Computed values

| compound | symmetry | case | functional | calculated minimum vertical band gap [eV] | expt. |
|---|---|---|---|---|---|
| ordered Hf₀.₅Ti₀.₅O₂ | No. 11 | - | DFT-PBE | 3.645 | - |
| roquesite (InCuS₂) | - | (110) facet, 3.9 Å film | DFT-PBE | 1.340 | bulk InCuS2 (I-42d): band gap 1.53 eV (bulk) |
| BiSbSe3 | Pnma | (100) surface, 17.4 Å film | DFT-HSE06 | 1.625 | - |
| hexagonal GeO₂ | - | - | HSEsol | 5.388 | band gap 6.6 eV (hexagonal, quartz type) |
| wurtzite GaN | P63mc | (10-10) surface, 8.4 Å film | PBE0@PBE | 3.343 | bulk GaN (P63mc): band gap 3.39 eV (300 K) |
| BaHCl | - | film, in (100) orientation,, about 9 Å thick, with Sr for the outermost Ba | DFT-PBEsol | 3.915 | - |
| Pb₃SSe₂ (001) | No. 71 | 12.8 Å film | DFT (LDA) | 0.864 | - |
| Li3PS4 | I-42m | (100) surface, 5.5 Å film | r2SCAN+rVV10 | 3.100 | - |
| zinc-blende Si₀.₅Ge₀.₅ | - | - | PW91 | 1.312 | - |
| orthorhombic MgGeN2 | Pna21 | (010) surface, 13.3 Å film | DFT-PBEsol | 2.243 | MgGeN2 (Pna21): band gap 4.28 eV (film, optical transmittance) |
| ordered Ge₀.₅Si₀.₅O₂ (100) | No. 4 | 4.3 Å film | HSE06@PBE | 6.348 | - |
| 6H-PbI₂ | No. 156 | nanosheet, 2 layers | PBE+D3(BJ) | 2.470 | PbI2 (R-3m): band gap 2.98 eV (film, 1 layer, scanning tunnelling spectroscopy) |
| GaAl₂In₃P₃As₃ (010) | No. 8 | 12.3 Å film | PBE0@PBE | 2.681 | - |
| BiMgK (100) | No. 129 | 4.9 Å film | BLYP | 0.887 | bulk BiMgK (P4/nmm): band gap 0.02 eV (single crystal, 5.2 K, scanning tunnelling spectroscopy) |
| GeSc2S4 | I-4m2 | - | DFT-PBE | 0.969 | - |
| BiSbSeTe₂ | No. 160 | nanosheet, 2 layers | RPBE+D3 | 0.531 | - |
| NbInO₄ (001) | No. 13 | 5.2 Å film | HSE06@PBE | 4.476 | - |
| CaC2-I | I4/mmm | (110) surface, 13.5 Å film | PBEsol+D3 | 1.571 | - |
| Cd4ZnTe5 | R3m | (11-20) surface, 6.8 Å film | optB88-vdW | 1.611 | Cd0.8Zn0.2Te (alloy, F-43m): optical gap 1.57 eV (300 K, transmission cut-on energy, optical transmission) |
| Zn2SSe | P3m1 | (11-20) surface, 5.8 Å film | HSE06@PBE | 3.607 | - |
| ordered Mg₀.₅Zn₀.₅O (112̄0) | No. 160 | 6.5 Å film | PBE0@PBE | 4.650 | Mg0.5Zn0.5O (alloy, P63mc): band gap 4.5 eV (film) |
| CdAs (010) | No. 61 | 7.8 Å film | HSE06@PBE | 1.183 | - |
| InSb₃Se₃Te₃ | No. 8 | nanosheet, 1 layer | DFT (LDA) | 0.814 | - |
| Al6As4SbP | Cm | - | HSE06@PBE | 2.141 | - |
| W2S3Se | P21/m | sheet, 2 layers | PBE+D3(BJ) | 1.555 | - |
| ordered Mg₀.₅Cd₀.₅Te (112̄0) | No. 156 | 4.6 Å film | PBE0@PBE | 4.056 | - |
| AgYCs₂F₆ (110) | No. 225 | 10.0 Å film | r2SCAN+D3(BJ) | 3.105 | - |
| ZnO | F-43m | (110) surface, 8.0 Å film | DFT (LDA) | 1.200 | bulk ZnO (zinc blende, F-43m): band gap 3.27 eV |
| monoclinic HfO₂ | No. 14 | - | HSE06@PBE | 5.907 | smallest direct gap 5.61 eV (monoclinic, powder, 300 K, diffuse reflectance) |
| CdPb₃Te₄ (100) | No. 12 | 21.9 Å film | DFT-r2SCAN | 0.932 | - |
| ordered Sr₀.₅Ca₀.₅Cd₂Sb₂ (010) | No. 12 | 9.4 Å film | DFT-PBEsol | 0.705 | - |
| PbSn₂SeTe₂ (112̄0) | No. 156 | 8.8 Å film | DFT-PBEsol | 0.671 | - |